MnMg (Pm-3m) by DFT-PBEsol (remark: not the ground state) → mass density 4.016 g/cm^3, nearest-neighbor distance averaged over all atoms 2.771 Å, unit-cell parameter a 3.200 Å, average Mn-site bond length (8 nearest neighbors) 2.771 Å
GaAuSe2 (P3m1) by DFT-PBEsol → mass density 7.016 g/cm^3, nearest-neighbor distance averaged over all atoms 2.472 Å, unit-cell parameter a 4.183 Å, lattice parameter c 6.632 Å, average Ga-site bond length (4 nearest neighbors) 2.542 Å
MgSrBaTeO6 (F-43m) by DFT-PBE → mass density 5.843 g/cm^3, nearest-neighbor distance averaged over all atoms 2.154 Å, unit-cell parameter a 8.131 Å, average Te-site bond length (6 nearest neighbors) 1.954 Å
ZrPb2SiO6 (Amm2) by DFT (r2SCAN) → mass density 7.782 g/cm^3, nearest-neighbor distance averaged over all atoms 1.918 Å, unit-cell parameter a 7.215 Å, unit-cell edge length b 5.951 Å, lattice parameter c 6.259 Å, average Pb-site bond length (5 nearest neighbors) 2.521 Å
SnOS (P213), +1% uniaxial deformation along [110] by DFT-PBE → mass density 5.647 g/cm^3, nearest-neighbor distance averaged over all atoms 2.309 Å, minimum first-shell coordination distance d_min of S 2.641 Å, longest S–neighbour distance in the first coordination sphere 3.315 Å, avg. transverse strain εT -0.414 % [lab value: unstrained SnOS (phase not stated): density = 5.31 g/cm³ (experimental, not X-ray)]
IrRuPd2Ge2 (P-6m2) by DFT-PBEsol → mass density 12.61 g/cm^3, nearest-neighbor distance averaged over all atoms 2.541 Å, unit-cell parameter a 4.242 Å, lattice parameter c 5.503 Å, average Ir-site bond length (11 nearest neighbors) 2.704 Å
AlGaAs2 (Cm) by DFT-PBEsol → mass density 4.451 g/cm^3, nearest-neighbor distance averaged over all atoms 2.459 Å
ScGdTe2 (R-3m) by DFT-PBEsol → mass density 7.108 g/cm^3, nearest-neighbor distance averaged over all atoms 2.955 Å, unit-cell parameter a 4.229 Å, lattice parameter c 20.70 Å, average Gd-site bond length (6 nearest neighbors) 3.064 Å
NiSb (F-43m) by DFT-PBE → mass density 6.474 g/cm^3, nearest-neighbor distance averaged over all atoms 2.468 Å, unit-cell parameter a 5.699 Å, closest interatomic contact involving nickel 2.468 Å [lab value: NiSb (hexagonal, P63/mmc): density = 8.23 g/cm³]
InCu2YO4 (C2/m) by DFT-PBEsol → mass density 5.675 g/cm^3, nearest-neighbor distance averaged over all atoms 1.915 Å, unit-cell parameter a 11.60 Å, unit-cell edge length b 3.428 Å, lattice parameter c 5.902 Å, lattice parameter β (conventional cell) 100.1 °
Cr3Si-type PtMo3 by DFT-PBEsol → mass density 13.21 g/cm^3, nearest-neighbor distance averaged over all atoms 2.549 Å, unit-cell parameter a 4.952 Å, average Pt-site bond length (12 nearest neighbors) 2.768 Å [lab value: a = 4.989 Å (A15)]
α-Zr (P63/mmc) by DFT-PBEsol → mass density 6.738 g/cm^3, unit-cell parameter a 3.185 Å, lattice parameter c 5.119 Å [lab value: density = 6.45 g/cm³ (hcp), a = 3.231, c = 5.148 Å]
SnGeC14 (Imm2) by DFT-PBE → mass density 4.745 g/cm^3, nearest-neighbor distance averaged over all atoms 1.614 Å, unit-cell parameter a 5.456 Å, unit-cell edge length b 5.730 Å, lattice parameter c 8.048 Å, average Sn-site bond length (4 nearest neighbors) 1.957 Å
GeS (R3m) by DFT-PBEsol → mass density 4.527 g/cm^3, nearest-neighbor distance averaged over all atoms 2.560 Å, unit-cell parameter a 3.757 Å, lattice parameter c 9.422 Å, average S-site bond length (6 nearest neighbors) 2.684 Å [lab value: GeS (amorphous): density = 3.31 g/cm³ (freshly precipitated powder)]
ordered Sc0.5Ga0.5N (P3m1) by DFT (r2SCAN) → mass density 4.568 g/cm^3, nearest-neighbor distance averaged over all atoms 1.990 Å, unit-cell parameter a 3.373 Å, lattice parameter c 5.266 Å, average Sc-site bond length (4 nearest neighbors) 2.071 Å
NaCl by DFT (r2SCAN) → mass density 2.218 g/cm^3, nearest-neighbor distance averaged over all atoms 2.797 Å, unit-cell parameter a 5.593 Å, average Cl-site bond length (6 nearest neighbors) 2.797 Å [lab value: density = 2.17 g/cm³ (rock salt), a = 5.64 Å (298 K)]
ZnTe2O5 (Pbcn) by DFT-PBEsol → mass density 5.750 g/cm^3, nearest-neighbor distance averaged over all atoms 1.923 Å, unit-cell parameter a 7.263 Å, unit-cell edge length b 10.72 Å, lattice parameter c 5.946 Å, average Te-site bond length (3 nearest neighbors) 1.935 Å
SnNbTe4 (P3m1) by PBE+D3(BJ) → mass density 7.132 g/cm^3, nearest-neighbor distance averaged over all atoms 2.868 Å, unit-cell parameter a 3.828 Å, lattice parameter c 13.24 Å, average Nb-site bond length (6 nearest neighbors) 2.823 Å
BiAlScLaO6 (Pm) by DFT-PBEsol → mass density 6.533 g/cm^3, nearest-neighbor distance averaged over all atoms 1.999 Å, unit-cell parameter a 4.890 Å, unit-cell edge length b 3.501 Å, lattice parameter c 7.678 Å, lattice parameter β (conventional cell) 94.04 °
TaSi5C6 (P3m1) by DFT (r2SCAN) → mass density 4.957 g/cm^3, nearest-neighbor distance averaged over all atoms 1.908 Å, unit-cell parameter a 3.119 Å, lattice parameter c 15.64 Å, average Ta-site bond length (4 nearest neighbors) 2.068 Å
IrCoSi4 (P4/mmm) by DFT-PBE → mass density 7.103 g/cm^3, nearest-neighbor distance averaged over all atoms 2.352 Å, unit-cell parameter a 3.846 Å, lattice parameter c 5.745 Å, average Ir-site bond length (8 nearest neighbors) 2.477 Å
Hg4SSe3 (Cm) by DFT-PBEsol → mass density 7.903 g/cm^3, nearest-neighbor distance averaged over all atoms 2.608 Å, unit-cell parameter a 15.91 Å, unit-cell edge length b 4.302 Å, lattice parameter c 7.444 Å, lattice parameter β (conventional cell) 117.9 °
ordered Ga0.75Al0.25As0.75P0.25 (Amm2) by DFT (r2SCAN) → mass density 4.613 g/cm^3, nearest-neighbor distance averaged over all atoms 2.411 Å, unit-cell parameter a 3.973 Å, unit-cell edge length b 7.942 Å, lattice parameter c 11.22 Å, average P-site bond length (4 nearest neighbors) 2.396 Å
ZrSiC2 (R3m) by DFT-PBEsol → mass density 4.521 g/cm^3, nearest-neighbor distance averaged over all atoms 1.971 Å, unit-cell parameter a 3.287 Å, average Zr-site bond length (4 nearest neighbors) 2.144 Å